First-principles data

crystal	space group	case	measured	method	remark	result
LaCoO3	R-3c	-	LaCoO3 (perovskite, pseudocubic): saturation moment per atom = 0.7 μB (10 K, per Co, at 25 kOe in plane; epitaxial film, tensile-strained on SrTiO3/Si(100), SQUID magnetometry)	HSEsol	-	net magnetization 0.4 μB/atom
barium silver arsenide (BaAg2As2)	I4/mmm	-	volume = 23.02 Å³/atom (295 K, diffraction)	PET-OMAD-S (machine-learned potential)	-	volume 23 Å^3/atom
yttrium scandium indium nitride (YSc3In2N6)	Cm	-2.25% strain along [100], no Poisson relaxation	-	DFT-PBE	doubtful	m_e* 0.36 m0
Mn3Co	P4/mmm	-	-	DFT-r2SCAN	doubtful: it includes the strain energy of another functional's geometry	formation energy per atom 0.2 eV atom⁻¹
WSSe	P3m1	-	-	PET-OMAD-S (machine-learned potential)	doubtful: it includes the strain energy of another functional's geometry	formation energy per atom -0.7 eV atom⁻¹
CsAlSeTe	Fmmm	-	-	optB88-vdW	-	calculated VBM–CBM gap 2.1 eV
fcc cobalt metal	-	-	volume = 11.13 Å³/atom (diffraction)	DFT (LDA)	-	volume 10 Å^3/atom
tungsten molybdenum oxide (WMoO6)	P4mm	-	-	SevenNet-0 (machine-learned potential)	-	softest optical mode frequency at q = 0 (negative if unstable) -66.78 cm^-1
intermetallic TiV	Pmmn	at the lattice parameters of TiTa	-	DFT-PBE	doubtful	⟨v_F⟩ 2.099 10⁵ m/s
In2ScAlO6	P4/mmm	-	-	SevenNet-l3i5 (machine-learned potential)	-	softest optical mode frequency at q = 0 (negative if unstable) -272.3 cm^-1
S (elemental sulfur)	P3221	+1.5% (0001) biaxial strain	-	PBEsol+D3	-	m_e* 0.51 m0
CdZnSe2	P3m1	-	-	DFT-PBEsol	-	a-axis length 4.128 Å; cell length c 6.838 Å; theoretical density 5.523 g/cc; average nearest-neighbor distance 2.493 Å; shortest Cd–neighbor distance in the first coordination shell 2.598 Å; maximum first-shell bond length around cadmium 2.627 Å
TaMo3S5Se3	P3m1	+3% (0001) biaxial strain	-	r2SCAN+D3(BJ)	-	lattice strain Δd/d_0 of the (0001) planes -1.062 %
SiGe	P63/mmc	pressure: 2 GPa	-	LDA+SOC	doubtful: it includes the strain energy of another functional's geometry	enthalpy relative to the wurtzite phase 213.0 meV/atom
Mg6WSeO12	R-3	-	-	DFT-r2SCAN	-	formation energy per atom -2.5 eV atom⁻¹
TiTaRu2	P4/mmm	-1% uniaxial strain along [001]	-	SevenNet-l3i5 (machine-learned potential)	-	E_strained − E_unstrained 0.451 meV/atom; uniaxial stress (tension positive) -0.989 GPa
SmCo2Al3	P6/mmm	-	-	DFT-PBEsol	-	largest single-site spin moment (m_max) 5.388 μ_B
intermetallic RuFeAl2	P4/mmm	-	-	SevenNet-0 (machine-learned potential)	-	elastic constant C44 97.80 GPa; Hill-averaged Poisson ratio 0.292; polycrystalline longitudinal sound velocity 5.909 km s⁻¹; polycrystalline shear wave velocity 3.204 km s⁻¹; Debye temperature from elastic constants 454.5 K
calcite-type zinc(II) carbonate	-	-	-	HSE06@PBE	-	calculated min. direct gap 6.853 eV
CaLa2S4 (calcium lanthanum sulphide)	I-42d	+2% (001) biaxial strain	-	DFT-r2SCAN	-	softest optical mode frequency at q = 0 (negative if unstable) 68.61 cm^-1
trigonal potassium germanium fluoride	-	uniaxial [0001] strain of +0.5%	unstrained K2GeF6 (P-3m1): highest zone-centre phonon = 630 cm⁻¹ (powder, Raman)	DFT-PBEsol	without LO-TO splitting	top zone-centre optical mode 581 cm^-1
lithium gold phosphide (Li2AuP)	P63/mmc	-1.2% (0001) biaxial strain	-	DFT-PBEsol	-	softest optical mode frequency at q = 0 (negative if unstable) 24.73 cm^-1
GeSi4	Cm	-1% biaxial strain in the (100) plane	-	Tersoff (force field)	-	E_strained − E_unstrained 2.444 meV/atom; average in-plane stress (tensile positive) -1.937 GPa
Al2PAs	R3m	-	-	PET-MAD-S 1.6 (machine-learned potential)	-	volume 22 Å^3/atom
SnGeSi6	Cm	-	-	PET-MAD-S 1.6 (machine-learned potential)	-	volume 22 Å^3/atom
Na2TeO	P31m	-	-	DFT-PBE	-	theoretical density 3.265 g/cc; average nearest-neighbor distance 2.177 Å; a-axis length 8.052 Å; cell length c 5.152 Å; mean first-shell distance at the Te site 2.035 Å
intermetallic Y2Pd2Pb	P4/mbm	uniaxial [001] strain of +0.5%	unstrained Y2Pd2Pb (P4/mbm): a = 7.726, c = 3.678 Å (diffraction)	DFT-r2SCAN	-	a-axis length 7.773 Å; cell length c 3.732 Å; theoretical density 8.805 g/cc; average nearest-neighbor distance 2.871 Å; shortest Pd–neighbor distance in the first coordination shell 2.745 Å; maximum first-shell bond length around palladium 3.073 Å
InS (indium(II) sulfide)	P63/mmc	-	InS (orthorhombic, Pnnm): density = 5.2 g/cm³ (298 K)	r2SCAN+D3(BJ)	-	theoretical density 4.604 g/cc; average nearest-neighbor distance 2.520 Å; a-axis length 3.872 Å; cell length c 16.32 Å; minimum In–neighbor distance d_min 2.520 Å
rutile-type ZrO2	P42/mnm	-	ZrO2 (phase not stated): static permittivity = 25	DFT-PBEsol	-	ε_s 35
YScAl4N6	Cm	-	-	PET-MAD-S 1.6 (machine-learned potential)	-	volume 10 Å^3/atom
GeSi2	C2/m	-	-	MACE-MPA-0 (machine-learned potential)	without LO-TO splitting	top zone-centre optical mode 413 cm^-1
ScGaN2	Imma	-	-	revPBE	doubtful: it includes the strain energy of another functional's geometry	relative energy E_rel (reference: R-3m ordering) 19.17 meV/atom